Calculated properties

Experimentally, CoCl2 (R-3m) has an ordered moment of 3.1 μB (rhombohedral, for Co, neutron diffraction). Calculations on CdCl2-type cobalt chloride with LDA yield a maximum site-projected spin moment of 2.476 μB. With GGA-PBEsol, we obtain for palladium iridium platinum germanide (Pd₃IrPt₂Ge₃) [Pm] (ε_biax = -3% in the (010) plane) a cell volume per atom of 15 Å³ per atom. Calculations on Cu₆Cl₅I [Cmmm] with GGA-PBEsol yield a calculated energy band gap of 0.0 eV. Calculations on magnesium cadmium zinc oxide (MgCdZn₄O₆) [P2/m] with r²SCAN (remark: doubtful) yield a directional harmonic mean hole mass ⟨1/mh*⟩⁻¹ of 0.740 m0. With GGA-PBE, we obtain for PtPdMn2 [P4mm] (remark: not the ground state) an intraband plasma frequency ωp (E ∥ c) of 4.326 eV, a directionally averaged resistivity–mean free path product of 8.954 10⁻¹⁶ Ω m², a bulk resistivity × MFP, basal plane of 8.748 10⁻¹⁶ Ω m² and a bulk resistivity × MFP, c direction of 9.396 10⁻¹⁶ Ω m². Calculations on hexagonal close-packed ruthenium with GGA-PBE (remark: without LO-TO splitting) yield a highest-frequency Γ mode without LO–TO splitting of 252 cm-1. With GGA-PBEsol, we obtain for scandium indium aluminum nitride (Sc₄InAl₃N₈) [C2/m] a CBM effective mass of 0.47 m0. When SnO2 (Pbcn) is measured, a = 4.714, b = 5.727, c = 5.214 Å (powder, X-ray diffraction, on the paper's own axes). When SnO2 (cassiterite (rutile type), P42/mnm) is measured, the density is 6.8 g/cm³. Calculations on columbite-type tin dioxide with GGA-PBE yield a density of 6.811 g cm⁻³, a mean NN distance of 2.059 Å, a lattice constant a of 4.778 Å, a lattice constant b of 5.810 Å, a lattice parameter c of 5.293 Å and a ⟨d⟩ from the Sn site to its 7 NNs of 2.259 Å.